Within DFT-HSE06, a (100) thin film of GaScY (about 8 Å thick, orientation given in the ordered crystal's axes, with cadmium in place of the outermost gallium) is found to have a density of states within about 0.2 eV of the Fermi level of 0.953 states/eV per atom.
A (001) thin film of HfIn2O5 (about 11 Å thick, orientation given in the ordered crystal's axes, with gallium in place of the outermost indium) was studied in N12-SX, where its computed band gap equals 3.94 eV.
GaMn2V [Fm-3m] was studied in SevenNet-0 (machine-learned potential), where its volume equals 12.3 Å³ per atom. Experiment gives GaMn2V (Fm-3m) a volume of 14.15 Å³/atom (diffraction).
a (001)-oriented BaCu2HfSe4 surface [I222] (d_slab = 4.2 Å) was studied in HISS (remark: doubtful: it includes the strain energy of another functional's geometry), where its surface energy equals 0.20 J/m².
Within HSE12s, GaMgNiSr [R3m] is found to have a density of states within about 0.2 eV of the Fermi level of 0.477 states/eV per atom and a mean Fermi velocity of 6.487 10⁵ m/s.
Within DFT (LDA), a neutral Ti vacancy defect (VTi) (site 3 of 3) in H2O13Ti6 [C2/m] (42-atom supercell) is found to have a net spin moment of the cell of 0.001 μB and a largest spin moment on one atom of 0.001 μB.
Within HSE03, a (010)-oriented NbRh surface [P21/m] (d_slab = 6.8 Å) is found to have a density of states within about 0.2 eV of the Fermi level of 1.038 states/eV per atom.
Within DFT (LDA), Sb incorporated on the Hg sublattice (SbHg) in wurtz-stannite Cu2HgS4Si (1-in-4 replacement) is found to have a net spin moment of the cell of 0.925 μB and a largest spin moment on one atom of 0.214 μB.
La incorporated on the Ba sublattice (LaBa) in BaCd2 [Imma] (1-in-8 replacement) was studied in DFT-HSE06, where its density of states within about 0.4 eV of the Fermi level equals 0.690 states/eV per atom.
a (010)-oriented Ni5PPt6 surface [Immm] (d_slab = 10.4 Å) was studied in DFT-r2SCAN, where its magnetic moment equals 0.48 μB per atom.
A neutral Pd vacancy defect (VPd) in Ba8Pd2Pt3 [C2/m] (26-atom simulation cell, with respect to the elemental phases) was studied in r²SCAN+rVV10, where its formation energy equals 0.67 eV.
Within DFT-PBEsol, a (100)-oriented MoNNb surface [P4/nmm] (d_slab = 12.3 Å) is found to have a work function of 3.87 eV.